{"compound": "CsGaS2-mC16 (001) surface", "system": "t_film = 11.0 Å", "method": "r2SCAN", "conduction band minimum below the vacuum level [eV]": 2.29}
{"compound": "lithium hydride", "space_group": "I4/mmm", "system": "-1% biaxial strain in the (001) plane", "method": "PBEsol", "cell length a [Å]": 2.781, "lattice constant c [Å]": 3.982}
{"compound": "CuGaBr4", "space_group": "P2/m", "system": "2D sheet, number of layers: 3", "method": "LDA", "conduction band minimum below the vacuum level [eV]": 5.24}
{"compound": "SnHfGe2 (11-20) surface", "space_group": "R3m", "system": "t_film = 4.3 Å", "method": "LDA", "remark": "doubtful: the cells may differ in a second way, such as a distortion that only some of them made, so their differences needn't come from the stated change", "workfunction [eV]": 3.88}
{"compound": "wurtzite ZnS", "space_group": "P63mc", "system": "(11-20) surface, 5.8 Å film", "lab value": "ZnS (phase not stated): ionisation energy = 7.5 eV (photothreshold)", "method": "HSE06@PBE", "valence band maximum below the vacuum level [eV]": 7.07}
{"compound": "InGaAlP3", "space_group": "Cm", "method": "PBE", "cell length a [Å]": 13.24, "b lattice parameter [Å]": 3.989, "lattice constant c [Å]": 5.655, "density [g cm⁻³]": 3.744, "mean nearest-neighbor separation [Å]": 2.408, "conventional unit cell angle β [°]": 115.3}
{"compound": "cesium chlorostannate (111) surface", "space_group": "Fm-3m", "system": "t_film = 17.3 Å", "lab value": "bulk Cs2SnCl6 (Fm-3m): optical gap = 4.89 eV (powder, diffuse reflectance)", "method": "HSEsol", "computed energy band gap [eV]": 3.96}
{"compound": "Cs2KRbS6 (010) surface", "space_group": "Cm", "system": "t_film = 7.6 Å", "method": "vdW-DF-cx", "valence band maximum below the vacuum level [eV]": 4.04}